InGaAlN3 (P3m1) (-0.75% equibiaxial strain in (0001)) was studied in GLLB-SC, where its calculated E_gap equals 1.62 eV.

CdSnS2 (P3m1) was studied in DFT (PBE), where its calculated E_gap equals 0.90 eV.

LaBiAl2O6 (I-42m) was studied in SCAN (remark: doubtful), where its m_h* (harmonic average over directions) equals 1.278 m0.

GeTa2C2Sn (P3m1) (-0.5% equibiaxial strain in (0001)) was studied in DFT (PBE), where its V/N equals 17.3 Å³ per atom.

Within HSE06@PBE, ZnSiN2 (Pna21) (constrained to the ZnGeN2 lattice) is found to have a calculated E_gap of 3.68 eV.

Within r2SCAN meta-GGA, Cs2MoCdF6 (Fm-3m) (remark: doubtful) is found to have a V/N of 19.2 Å³ per atom.

MnInO3 (R3m) was studied in DFT (PBEsol) (remark: not the ground state), where its ρ_calc equals 6.292 g cm⁻³, its mean nearest-neighbor separation equals 1.976 angstrom, its a-axis lattice constant equals 3.348 angstrom, its c-axis length equals 17.76 angstrom and its average of the 5 shortest interatomic distances from the Mn site equals 1.929 angstrom.

A sheet of InBCO was studied in DFT-LDA (remark: doubtful), where its ionization potential (IP) equals 7.53 eV.

Within HSE06@PBE, cubic LaAlO3 (Pm-3m) (-1% uniaxial strain parallel to [110]) is found to have a calculated E_gap of 5.02 eV. As measured, unstrained LaAlO3 (amorphous) has a band gap of 5.6 eV.

Within PET-OMAD-S (machine-learned potential), CsPbClBr2 (P4/mmm) (remark: without LO-TO splitting) is found to have an ω_max(Γ) of 157 cm^-1.

Within DFT (PBEsol), CoPt3Ni4Si8 (Cm) (-0.5% uniaxial strain parallel to [001]) is found to have a calculated E_gap of 0.00 eV.

Within SCAN, Y2ScAlO6 (P4/mmm) is found to have a conduction-band effective mass of 0.51 m0.

Within GFN1-xTB (tight binding), NbWS3Se (P3m1) (-2% uniaxial strain parallel to [11-20]) is found to have a V/N of 16.8 Å³ per atom.

CoCu (Pm-3m) was studied in vdW-DF-C09, where its magnetic moment per atom equals 0.72 μB per atom.

Within DFT (PBEsol), double perovskite La2CrFeO6 (R-3) (-1.5% uniaxial strain along [1-100]) is found to have a largest atomic spin magnetic moment of 3.759 Bohr magnetons, a ΔE vs. the undeformed cell of -0.701 meV/atom and a tension-positive uniaxial stress of -0.268 GPa.

Within DFT (PBEsol), ZrBi (P63/mmc) is found to have a V/N of 25.9 Å³ per atom. In the lab, ZrBi (Cmcm) shows a volume of 24.80 Å³/atom (293 K, diffraction).

Within DFT (PBE), V2Co3Cu3 (C2/m) (-3% uniaxial strain parallel to [001]) is found to have an electronic DOS in a window of about ±0.2 eV centered on the Fermi energy of 0.662 states/eV per atom, a ΔE vs. the undeformed cell of 4.234 meV/atom and a tension-positive uniaxial stress of -3.848 GPa.

Within DFT (PBEsol), Fe5Co4Pd (P4/m) (-2.4% uniaxial strain along [110]) is found to have a c-axis length of 2.754 angstrom, a ρ_calc of 9.052 g cm⁻³, a mean nearest-neighbor separation of 2.416 angstrom, a minimum first-shell distance around Pd of 2.555 angstrom, a distance from palladium to the furthest atom in its first coordination sphere of 2.991 angstrom and an average lateral strain of 1.112 %.

Within r2SCAN+rVV10, WPtSe4 (P3m1) is found to have a V/N of 21.7 Å³ per atom.

O3-LiNiO2 (-1.6% equibiaxial strain in (0001)) was studied in PET-OMat-S (machine-learned potential), where its V/N equals 8.5 Å³ per atom.

FeNi7 (C2/m) was studied in PET-OMat-S (machine-learned potential), where its bulk modulus K equals 183 GPa.

Cu2InGaO4 (P-3m1) was studied in r2SCAN meta-GGA (remark: doubtful), where its m_h* (harmonic average over directions) equals 3.085 m0.

Sr2ZrNbO6 (P4/mmm) (4 GPa) was studied in r2SCAN meta-GGA, where its calculated E_gap equals 0.00 eV.

Ga8P3As3Sb2 (Pm) was studied in PET-MAD-S 1.6 (machine-learned potential), where its wavenumber of the lowest-lying optical phonon at the Brillouin zone centre (negative if imaginary) equals 48.94 cm^-1.

Ag5Ge2 (R-3m) (+1% equibiaxial strain in (10-10)) was studied in DFT (PBEsol), where its ε_zz (z normal to the (10-10) plane) equals -1.332 %.

Sb3AsSe3 (R3m) (-2.4% uniaxial strain parallel to [1-100]) was studied in PBE+D3(BJ), where its V/N equals 28.2 Å³ per atom.

Pb2TiSnO6 (P4/mmm) was studied in BLYP, where its conduction-band effective mass equals 0.30 m0.

Li2Zn3Te4 (P-43m) (+0.8% equibiaxial strain in (111)) was studied in DFT (PBEsol), where its V/N equals 26.3 Å³ per atom.

Within DFT (PBEsol), ScGa2AlSe6 (R3) (remark: doubtful) is found to have a one-third of the trace of the high-frequency dielectric tensor of 13.52 and a direction-averaged n(0) of 3.677.

Within r2SCAN meta-GGA, In3GaSe4 (I-42m) (-0.75% uniaxial strain parallel to [001]) is found to have an average lateral strain of 0.190 %.

Within MACE-MPA-0+D3(BJ) (machine-learned potential), SiP2O7 (P63/m) (started as P63/m) is found to have a V/N of 11.7 Å³ per atom. Experimentally, SiP2O7 (P21/c) has a volume of 10.88 Å³/atom (diffraction).

cubic GeTe (+1.5% equibiaxial strain in (001)) was studied in DFT (PBEsol), where its V/N equals 26.5 Å³ per atom. Measurements on unstrained GeTe (Fm-3m) find a volume of 26.81 Å³/atom (diffraction).